Calculated properties

| compound | space group | case | theory | remark | top zone-centre optical mode [cm-1] | observed |
|---|---|---|---|---|---|---|
| ZrHfSi2 | Pmmn | - | PET-OMAD-S (machine-learned potential) | without LO-TO splitting | 358 | - |
| HfTi₂N₃ | I4/mmm | - | SevenNet-0 (machine-learned potential) | without LO-TO splitting | 556 | - |
| Sc4InBP6 | P3m1 | - | PET-OMat-S (machine-learned potential) | without LO-TO splitting | 664 | - |
| WCo₂Cu | P3m1 | - | EAM (force field) | without LO-TO splitting | 277 | - |
| Au₈S | Immm | - | MACE-MPA-0 (machine-learned potential) | without LO-TO splitting | 233 | - |
| Nb₂C | P3̄m1 | +2.4% biaxial strain in the (0001) plane | MACE-MPA-0 (machine-learned potential) | without LO-TO splitting | 520 | - |
| VMoN2 | P-3m1 | +3% biaxial strain in the (0001) plane | r2SCAN meta-GGA | without LO-TO splitting | 590 | - |
| rock-salt HfC | Fm-3m | +2% uniaxial strain along [001], other dimensions held | DFT (PBE) | without LO-TO splitting | 427 | - |
| Hf₂Si₃C₃Sn₂ | R3m | - | MACE-MPA-0 (machine-learned potential) | without LO-TO splitting | 765 | - |
| PbTi₂SnO₆ | P4/mmm | - | MACE-MPA-0 (machine-learned potential) | without LO-TO splitting | 645 | - |
| GaInO₃ | R3c | - | DFT (PBEsol) | without LO-TO splitting | 632 | - |
| alpha-Ta₂C | - | -1% biaxial strain in the (0001) plane | PET-MAD-S 1.6 (machine-learned potential) | without LO-TO splitting | 614 | - |
| GeSiN₂O | P2₁ | -0.75% biaxial strain in the (010) plane | DFT (PBEsol) | without LO-TO splitting | 990 | - |
| Al3P2As | I-4m2 | - | GFN1-xTB (tight binding) | without LO-TO splitting | 406 | - |
| demicheleite-(Cl) (BiSCl) | - | +1.5% biaxial strain in the (001) plane | PBE+D3(BJ) | without LO-TO splitting | 292 | - |
| CdZnO₂ | P4̄m2 | +4.5% shear strain between [110] and [001] | DFT-LDA | without LO-TO splitting | 517 | - |
| NbMo | Cmmm | - | r2SCAN meta-GGA | without LO-TO splitting | 247 | - |
| InGaAl₂P₄ | P4̄m2 | - | DFT (PBE) | without LO-TO splitting | 443 | - |
| SnSi₃C₄ | P4̄3m | -3.6% uniaxial strain along [111], other dimensions held | DFT (PBEsol) | without LO-TO splitting | 818 | - |
| NbSiCSn | P3m1 | - | PET-MAD-S 1.6 (machine-learned potential) | without LO-TO splitting | 876 | - |
| NbSiAs | P4/nmm | - | DFT (PBE) | without LO-TO splitting | 405 | - |
| ScAlSi₂O₇ | C2 | - | MACE-MPA-0 (machine-learned potential) | without LO-TO splitting | 1053 | - |
| CsAu3O2 | P-3m1 | - | MACE-MPA-0 (machine-learned potential) | doubtful: it relaxed to a cell whose proportions differ from the given one's by over 8%; without LO-TO splitting | 488 | - |
| TiNbC₂ | P4/mmm | - | DFT (PBE) | without LO-TO splitting | 606 | - |
| In₃AlP₃Sb | Amm2 | - | DFT (PBE) | without LO-TO splitting | 392 | - |
| ZrGeO₄ | I4̄m2 | - | r2SCAN+rVV10 | without LO-TO splitting | 742 | ZrGeO4 (I41/a): highest zone-centre phonon 802 cm⁻¹ (powder, Raman spectroscopy) |
| TaV₂NbSi₄ | Pmmm | - | PET-MAD-S 1.6 (machine-learned potential) | without LO-TO splitting | 432 | - |
| Ca6SnGeO2 | P4/mmm | - | DFT (PBEsol) | without LO-TO splitting | 361 | - |
| rock-salt GaN | Fm3̄m | -4.5% biaxial strain in the (001) plane, other dimensions held | GFN1-xTB (tight binding) | without LO-TO splitting | 243 | unstrained GaN (F-43m): highest zone-centre phonon 552 cm⁻¹ |
| MoP | P6̄m2 | -1% biaxial strain in the (10-10) plane | DFT (PBE) | without LO-TO splitting | 408 | unstrained MoP (P-6m2): highest zone-centre phonon 409 cm⁻¹ (single crystal, Raman at room temperature) |
| ZnGeAl | P4mm | - | PET-MAD-S 1.6 (machine-learned potential) | without LO-TO splitting | 287 | - |
| InGaN₂ | P3m1 | - | DFT (PBE) | without LO-TO splitting | 619 | - |